DFT results

| Formula | Symmetry | Case | expt. | Method | Remark | Result |
|---|---|---|---|---|---|---|
| triclinic Ca3Pt4Zn7 intermetallic | #2 | Ta on the Ca site (Ta_Ca) (18-fold site), 1 in 6 | - | DFT-PBEsol | - | substitutional energy 2.21 eV |
| orthorhombic ordered PbS0.75Se0.25 | #65 | neutral S on the Pb site (S_Pb) (next to 4 S and 2 Se), 32-atom cell | - | DSH | - | calculated maximum bandgap in the neighbourhood of the Fermi energy 0.749 eV; calculated E_gap (HOMO-LUMO) 0.749 eV |
| TiCoCu2 | Fmmm | - | - | hybrid DFT (HSE06) | - | electronic density of states near the Fermi level (within about 0.4 eV) 0.283 states/eV per atom |
| PbSb2O6 | P-31m | - | volume 14.49 Å³/atom (diffraction) | optB88-vdW | - | cell volume per atom 15.4 Å3/atom |
| monoclinic magnesium indium fluoride (MgInF5) | #15 | Tl on the In site (Tl_In), 1 in 4 | - | hybrid DFT (HSE06) | - | calculated maximum bandgap in the neighbourhood of the Fermi energy 6.103 eV; calculated E_gap (HOMO-LUMO) 6.103 eV |
| ilmenite-type CuVO3 | #148 | Ga on the Cu site (Ga_Cu), 1 in 8 | - | DFT-PBEsol | - | calculated maximum bandgap in the neighbourhood of the Fermi energy 0.407 eV; calculated E_gap (HOMO-LUMO) 0.000 eV |
| rhombohedral hafnium zirconium tin selenide (HfZrSnSe6) | #146 | isolated sheet, 2 layers | - | r2SCAN+rVV10 | - | ionization energy 6.16 eV |
| orthorhombic SrFe2OSe2 | #59 | Na on the Sr site (Na_Sr), 1 in 4 | - | B3LYP | not the ground state | total magnetization of the cell 33 μ_B; largest atomic spin magnetic moment 3.579 μ_B |
| tetragonal Cr2Fe5 intermetallic | #139 | - | - | DFT (r2SCAN) | - | electronic density of states near the Fermi level (within about 0.4 eV) 0.742 states/eV per atom; spin polarisation near the Fermi level 6.60 %; largest atomic spin magnetic moment 2.744 μ_B |
| orthorhombic Ca2Ni intermetallic | #62 | (010) surface plane, 7.9 Å film | - | DFT-PBEsol | - | surface energy per unit area 0.81 J m-2 |
| MoSeTe | - | As substituting for Te in a sheet, 1 in 12 | - | hybrid DFT (HSE06) | - | calculated maximum bandgap in the neighbourhood of the Fermi energy 1.523 eV; calculated E_gap (HOMO-LUMO) 0.000 eV |
| rhombohedral Ca4Pt2Pd intermetallic | #166 | (0001) surface plane, 7.9 Å film | - | MS1 | - | surface energy per unit area 0.55 J m-2 |
| monoclinic cadmium mercury zinc telluride (Cd2Hg2Zn3Te7) | #8 | Bi on the Te site (Bi_Te) (site 2 of 7), 1 in 21 | - | hybrid DFT (HSE06) | doubtful: a missing or small moment may come from starting with too little spin, or none | calculated maximum bandgap in the neighbourhood of the Fermi energy 0.615 eV; calculated E_gap (HOMO-LUMO) 0.000 eV; total magnetization of the cell 0.000 μ_B; largest atomic spin magnetic moment 0.000 μ_B |
| orthorhombic zirconium scandium silicide (Zr6Sc2Si) | #71 | - | - | DFT-PBEsol | - | formation enthalpy -0.17 eV/atom |
| hexagonal Ru4Pt intermetallic | #194 | - | - | OFR2 | - | electronic density of states near the Fermi level (within about 0.4 eV) 0.951 states/eV per atom |
| ScPdGa | Pnma | - | - | DFT (r2SCAN) | - | formation enthalpy -0.91 eV/atom |
| monoclinic palladium nickel germanide (PdNi2Ge2) | #6 | (010) surface plane, 12.9 Å film | - | r2SCAN+rVV10 | - | work function 4.82 eV |
| monoclinic ordered BeZn2.5Hg1.5Te5 | #6 | - | - | hybrid DFT (HSE06) | - | median energy of optical transitions 4.990 eV |
| Li2O | Fm-3m | (110) surface, 14.6 Å film | - | vdW-DF3-opt1 | doubtful: it includes the strain energy of another functional's geometry | surface energy per unit area 1.15 J m-2 |
| RuPdP | F-43m | (110) surface, 9.8 Å film | - | DFT (r2SCAN) | - | work function 4.73 eV |
| CsC | Pnma | - | - | PET-MAD-S 1.6+D3(BJ) (machine-learned potential) | - | cell volume per atom 30.8 Å3/atom |
| MnAl2Si | P63/mmc | Sn substituting for Al, 1 in 16 | - | DFT-PBEsol | - | electronic density of states near the Fermi level (within about 0.4 eV) 0.423 states/eV per atom |
| cubic Mg2ScZn intermetallic | #216 | neutral Zn monovacancy (V_Zn), 32-atom cell | - | DFT (r2SCAN) | - | electronic density of states near the Fermi level (within about 0.4 eV) 0.447 states/eV per atom |
| Ca2Ni4AlSi3 | C222 | - | - | OFR2 | - | electronic density of states near the Fermi level (within about 0.4 eV) 0.623 states/eV per atom |